Simulation summary

Calculations on Ga6P5As [P3m1, trigonal] with HSE06@PBE yield a computed bandgap energy of 2.05 eV.
Calculations on KBe2BO3F2 [R32, rhombohedral] (pressure: 20 GPa) with GW (G0W0@PBE) yield a computed bandgap energy of 11.78 eV. In the lab, KBe2BO3F2 (R32) at ambient pressure shows an optical gap of 9.7 eV (7 K, lowest).
With DFT-PBEsol, we obtain for a 2D sheet of GeSc2Te4 an average nearest-neighbor distance ⟨dNN⟩ of 2.827 angstrom, a thickness between the outermost atoms of 10.75 angstrom, an a of 4.028 angstrom and an average nearest-neighbor distance at the 6-coordinate Sc site of 2.902 angstrom.
Calculations on ordered Si0.125Ge0.875 [P-43m, cubic] (-1% isotropic strain within the (110) plane) with MACE-MPA-0 (machine-learned potential) yield a total energy per atom referenced to zero strain of 2.270 meV atom⁻¹ and an average of the two in-plane principal stresses (tension taken as positive) of -1.616 GPa.
With rev-vdW-DF2, we obtain for SnMoS3Se [P3m1, trigonal] (pressure: 1.5 GPa) a computed bandgap energy of 0.00 eV.
With vdW-DF2, we obtain for Co4Pd [Immm, orthorhombic] a net magnetization of 1.42 μB per atom.
Calculations on BiCl3 [Pm-3m] (-2% biaxial strain in the (001) plane) with DFT-PBEsol yield a mean atomic volume of 37.3 Å3/atom. Measurements on unstrained BiCl3 (Pna21) find a volume of 27.58 Å³/atom (diffraction).
With Buckingham (force field), we obtain for TiO2 [P3_121, trigonal] (-2% isotropic strain within the (0001) plane) (remark: doubtful) a total energy per atom referenced to zero strain of 1.961 meV atom⁻¹ and an average of the two in-plane principal stresses (tension taken as positive) of -0.731 GPa.
Calculations on ordered CdS0.2Se0.8 [R3m, rhombohedral] (+3% equibiaxial strain in (001), other strain components zero) with Stillinger-Weber (force field) yield a total energy per atom referenced to zero strain of 19.57 meV atom⁻¹ and an average of the two in-plane principal stresses (tension taken as positive) of 3.659 GPa.
Calculations on Hf2CSi [R-3m, rhombohedral] with DFT-r2SCAN yield a density of states within about 0.2 eV of the Fermi energy of 0.343 states/eV per atom.
With DFT-PBE, we obtain for greenockite (CdS) a min. optical phonon freq. at Γ (imag. as negative) of 43.47 1/cm.
Calculations on paraelectric LiNbO3 [R-3c, rhombohedral] with rev-vdW-DF2 yield a computed lowest direct bandgap of 2.566 eV. In the lab, LiNbO3 (R3c) shows a smallest direct gap of 4.3 eV (single crystal, 298 K, direct transition).